Computed values

Experimentally, undoped AlAs (zinc blende, F-43m) has a band gap of 2.2 eV (300 K). r²SCAN predicts that silicon substituting for aluminum in wurtzite aluminum arsenide [P6₃mc] (substituted fraction x = 1/24) has a calculated width of the largest electronic gap close to EF of 1.779 eV and a calculated gap between the highest occupied and lowest unoccupied levels of 0.000 eV. r²SCAN predicts that tin substituting for tungsten (next to 3 Ge and 7 Si) in W₂Mo₂Ge₃Si₅ [Amm2] (doped with 16.7% tin) has an electronic DOS in a window of about ±0.4 eV centered on the Fermi energy of 0.260 states/eV per atom. PET-OMat-S (machine-learned potential) predicts that Hf₃NbC₄ (hafnium niobium carbide) [R-3m] has a bulk modulus K of 243 GPa. DFT-LDA gives a neutral oxygen vacancy (next to 2 Ir and 1 Rh) in RhIrO₄ (rhodium iridium oxide) [Cmmm] (24-atom supercell, referenced to the pure elements) a formation enthalpy of 3.99 eV. Experimentally, undoped CoGa2O4 (spinel, Fd-3m) has a band gap of 3.55 eV. GGA-PBE predicts that antimony substituting for cobalt in cobalt gallate [I4₁/amd] (substituted fraction x = 1/4) (remark: doubtful: the moment doesn't fit the electron count, so bands are partly filled on this k-mesh) has a calculated width of the largest electronic gap close to EF of 0.538 eV and a calculated gap between the highest occupied and lowest unoccupied levels of 0.000 eV. PET-OMat-S (machine-learned potential) gives a neutral germanium-on-molybdenum antisite in WMoGeSi₃ [P4mm] (24-atom supercell, referenced to the pure elements) a formation enthalpy of 4.82 eV. Measurements on Ti (phase not stated) find a mean surface energy of 1.69 J/m² (at melting point). GGA-PBE predicts that the (10-10) facet of omega-phase titanium (10.6-Å-thick slab) has a surface formation energy of 2.42 J m-2. r²SCAN predicts that the (001) facet of lautite (CuAsS) [Pnma] (5.4-Å-thick slab) has a ⟨dNN⟩ of 2.158 Å, a geometric slab thickness excluding atomic radii of 4.138 Å and a shortest interatomic distance d_min of 2.119 Å. revPBE gives C49 TiSi2 [Cmcm] an electronic DOS in a window of about ±0.2 eV centered on the Fermi energy of 0.253 states/eV per atom. PBE+D3(BJ) predicts that a neutral chlorine vacancy (next to 2 Ti) in HfTiN₂Cl₂ [Pmm2] (supercell of 24 atoms) has an average nearest-neighbor outward relaxation at the defect site of 0.146 Å and a largest displacement of a host atom of 0.216 Å. PET-MAD-S 1.6 (machine-learned potential) gives Be₃Te₂S [Cc] a ΔE_mix vs. F-43m BeS and F-43m BeTe of 59.32 meV atom⁻¹. GGA-PBEsol gives a nanosheet of Ga₃Te₂S a conduction band minimum below the vacuum level of 3.61 eV. GGA-PBEsol gives a (110) film of CoFe (about 12 Å thick, with Ru for the outermost Fe) a net magnetization of 2.05 Bohr magnetons per atom. r2SCAN+D4 gives Rb₂O₆IBr [R3m] a volume of 18.1 A^3/atom. HSE predicts that a neutral W vacancy in WS2 [P63/mmc] (24-atom cell) has a calculated gap between the highest occupied and lowest unoccupied levels of 0.107 eV. GGA-PBE predicts that Hf₂Sn₂S₅Se₂Te [P1] has a mass density of 5.460 g/cc, a ⟨dNN⟩ of 2.582 Å, a unit cell dimension a of 7.509 Å, a b of 7.537 Å, a lattice parameter c of 7.594 Å and an average distance between Sn and its 6 nearest neighbours of 2.733 Å. GGA-PBEsol predicts that the (11-20) facet of GaAlAs₂ (gallium aluminum arsenide) [P3m1] (4.0-Å-thick slab) has a conduction band minimum below the vacuum level of 3.79 eV. GGA-PBEsol gives HfTiV₂O₈ (hafnium titanium vanadium oxide) [C222] a ΔHf of -2.85 eV atom⁻¹. DFT-LDA gives a neutral hafnium vacancy in HfNbN₂ (hafnium niobium nitride) [P-3m1] (supercell of 32 atoms) an average nearest-neighbor outward relaxation at the defect site of 0.065 Å and a largest displacement of a host atom of 0.069 Å. GGA-PBE gives Ga3AlP4 [Amm2] a volume of 20.9 A^3/atom. Experimentally, ZrGeO4 (I41/a) has a volume of 10.41 Å³/atom (diffraction). PET-OMat-S (machine-learned potential) predicts that ZrGeO4 [I41/a] has a volume of 10.8 A^3/atom. SevenNet-0+D3(BJ) (machine-learned potential) gives Y₂InCu₃O₆ (yttrium indium copper oxide) [C2/m] a volume of 14.9 A^3/atom. GGA-PBEsol gives the (010) facet of intermetallic AuAl [P2₁/m] (7.0-Å-thick slab) (remark: doubtful: it includes the strain energy of another functional's geometry) a surface formation energy of 1.18 J m-2. r²SCAN predicts that the (010) facet of intermetallic Ta₂W₂Mo [Cm] (6.7-Å-thick slab) has a workfunction of 4.82 eV. MS2 predicts that germanium substituting for carbon in Hf₄CN₃ [Pm-3m] (substituted fraction x = 1/4) has an electronic DOS in a window of about ±0.4 eV centered on the Fermi energy of 0.291 states/eV per atom. GGA-PBEsol gives Cl substituting for S in Hf2SSe2Te [P3m1] (under +1.2% of biaxial strain in the (0001) plane (on the ordered crystal's own axes), 1 in 4) (remark: doubtful) an electronic DOS in a window of about ±0.4 eV centered on the Fermi energy of 0.263 states/eV per atom. Experimentally, undoped MgZn3Te4 (alloy, F-43m) has a band gap of 2.4 eV (UV-vis-NIR transmittance). GGA-PBEsol gives a neutral zinc vacancy (site 2 of 2) in MgZn₃Te₄ (magnesium zinc telluride) [I-42m] (supercell of 32 atoms) a calculated width of the largest electronic gap close to EF of 1.415 eV and a calculated gap between the highest occupied and lowest unoccupied levels of 0.000 eV. PET-OMat-S (machine-learned potential) gives sulfur substituting for iodine in MoPI [P6₃mc] (substituted fraction x = 1/8) (remark: doubtful: it includes the strain energy of another functional's geometry) a substitution energy of -1.68 eV. GGA-PBE gives the (010) facet of intermetallic HfMo [Cmmm] (14.7-Å-thick slab) an electronic DOS in a window of about ±0.2 eV centered on the Fermi energy of 1.067 states/eV per atom. AM05 predicts that Ta3Nb2VN6 [P31m] (remark: doubtful: it includes the strain energy of another functional's geometry) has a ΔHf of -1.22 eV atom⁻¹. r²SCAN predicts that aluminum substituting for silicon (site 1 of 5) in Ge₇Si₅ [R3] (substituted fraction x = 1/10) has a unit cell dimension a of 6.793 Å, a lattice parameter c of 19.58 Å, a mean distance between the dopant and its 4 nearest neighbours of 2.448 Å and a ΔV_atom/V_atom of 0.971 %. GGA-PBE gives arsenic substituting for phosphorus in LiFeP (lithium iron phosphide) [P4/nmm] (substituted fraction x = 1/8) an electronic DOS in a window of about ±0.4 eV centered on the Fermi energy of 0.531 states/eV per atom.